HSE06 gives CsBiF4 [R-3m] a theoretical minimum direct energy gap of 6.08 eV. HSE06 predicts that RbSbTe2 [C2/c] has a theoretical minimum direct energy gap of 1.67 eV. HSE06 gives Al3HTe4 [Cm] (no spin) a theoretical minimum direct energy gap of 1.88 eV and a crystallographic density D_x of 3.84 g cm⁻³. HSE06 gives NbTeBr2Cl [P2/c] a theoretical minimum direct energy gap of 1.76 eV. HSEsol gives K2GeCl6 [I4/m] a theoretical minimum direct energy gap of 3.42 eV, a crystallographic density D_x of 2.62 g cm⁻³ and a decomposition energy ΔE_d (compound minus competing phases) of 6 meV/atom. HSE06 predicts that RbLuMgF6 [F-43m] has a theoretical minimum direct energy gap of 9.39 eV. HSE06 gives Hf3Ni3Bi4 [I-43d] a theoretical minimum direct energy gap of 1.00 eV. HSE06 predicts that monoclinic Cu2GeS3 [Cc] has a theoretical minimum direct energy gap of 1.20 eV. In the lab, it shows a band gap of 1.59 eV (exciton photoluminescence). r2SCAN gives LiCuMnSe2 [P2_1/m] a theoretical minimum direct energy gap of 1.46 eV. HSE06 gives BaPb3Br4F4 [P4mm] a theoretical minimum direct energy gap of 3.95 eV. HSE06 predicts that Hg3InBr3Cl3 [R-3] has a theoretical minimum direct energy gap of 2.75 eV. HSE06 gives scheelite-type HfSiO4 [I4_1/a] a theoretical minimum direct energy gap of 6.88 eV, a crystallographic density D_x of 7.73 g cm⁻³ and a decomposition energy ΔE_d (compound minus competing phases) of 79 meV/atom. Measurements on it find a density of 7.76 g/cm³ (scheelite type). HSE06 predicts that HgNiS2 [C2/m] has a theoretical minimum direct energy gap of 1.77 eV. r²SCAN+U gives FeAlF5 [C2/c] a theoretical minimum direct energy gap of 3.82 eV. HSE06 gives orthorhombic CsPbBr3 [Pnma] a theoretical minimum direct energy gap of 3.82 eV. r²SCAN+rVV10 gives CsMnI3 [P63/mmc] a theoretical minimum direct energy gap of 2.74 eV. r2SCAN predicts that Rb2NiP2 [Cmcm] has a theoretical minimum direct energy gap of 0.89 eV. HSE06 gives Rb2Tl8S5 [C2] a theoretical minimum direct energy gap of 1.21 eV. HSE06 gives NaScSi2O6 pyroxene a theoretical minimum direct energy gap of 7.24 eV. HSE06 predicts that K2BaI4 [Cc] has a theoretical minimum direct energy gap of 4.88 eV. PBE predicts that Cs2CaCl4 [I4/mmm] has a theoretical minimum direct energy gap of 5.14 eV. HSEsol gives CsLuSiS4 [P2_1/c] a theoretical minimum direct energy gap of 3.97 eV, a crystallographic density D_x of 4.29 g cm⁻³ and a decomposition energy ΔE_d (compound minus competing phases) of -32 meV/atom. HSE06 predicts that LuBiSe3 [R3m] has a theoretical minimum direct energy gap of 1.45 eV. HSE06 gives LiCu3O2 [Ibam] a theoretical minimum direct energy gap of 1.89 eV.